First-principles data

Ca3Fe2Ga2O10 (space group Pc) by r²SCAN+U => volume 12 Å³/atom
Li<sub>2</sub>MnNpCl<sub>8</sub> (space group P2/m) by r²SCAN+U => volume 24 Å³/atom
Tl<sub>2</sub>PdBr<sub>3</sub>F (space group Amm2) by r²SCAN+rVV10 => volume 28 Å³/atom
Cs6VP4 (space group P63mc) by r²SCAN+rVV10 => volume 38 Å³/atom
TlVI<sub>3</sub> (space group C2/c) by r²SCAN+U+rVV10 => volume 35 Å³/atom
V2Ir2Pd (space group P4/mbm) by DFT-r2SCAN => volume 14 Å³/atom
MoTeS (space group R3m) by r²SCAN+rVV10 => volume 21 Å³/atom
Ti<sub>2</sub>CrRh<sub>9</sub> (space group P4/mmm) by DFT-r2SCAN => volume 14 Å³/atom
BaRh<sub>2</sub>Zn (space group R3m) by DFT-r2SCAN => volume 23 Å³/atom
Ta<sub>2</sub>NbPt<sub>8</sub> (space group C2/m) by DFT-r2SCAN => volume 16 Å³/atom
Mg<sub>6</sub>Pd<sub>5</sub>Pt (space group Cmmm) by DFT-r2SCAN => volume 16 Å³/atom
Ag<sub>5</sub>Se<sub>2</sub>F<sub>2</sub> (space group C2/m) by DFT-r2SCAN => volume 20 Å³/atom
SrAg<sub>2</sub>Sn<sub>2</sub> (space group I4/mmm) by DFT-r2SCAN => volume 26 Å³/atom; vs lab value: volume = 25.58 Å³/atom (diffraction)
Na3NpO4(O2) (space group P21/c) by DFT-r2SCAN => volume 14 Å³/atom
BaPuS3 (space group Pnma) by r²SCAN+rVV10 => volume 27 Å³/atom
Sc<sub>3</sub>Rh<sub>3</sub>GeAs<sub>2</sub> (space group P-62m) by DFT-r2SCAN => volume 16 Å³/atom
Am<sub>3</sub>Si<sub>6</sub>N<sub>11</sub> (space group P4bm) by DFT-r2SCAN => volume 12 Å³/atom
IrPd<sub>3</sub> (space group I4/mmm) by DFT-r2SCAN => volume 15 Å³/atom
KCoRhF<sub>6</sub> (space group P312) by r²SCAN+U => volume 16 Å³/atom
Y<sub>7</sub>SbAs<sub>5</sub> (space group Cmcm) by r²SCAN+rVV10 => volume 26 Å³/atom
NiIr<sub>2</sub>Cu (space group I-4m2) by DFT-r2SCAN => volume 13 Å³/atom
La2Cu3Ga5 (space group P-4m2) by DFT-r2SCAN => volume 19 Å³/atom
NiRu2Ga3 (space group P4/mmm) by DFT-r2SCAN => volume 13 Å³/atom
YRh<sub>2</sub>IrC (space group P4/mmm) by DFT-r2SCAN => volume 14 Å³/atom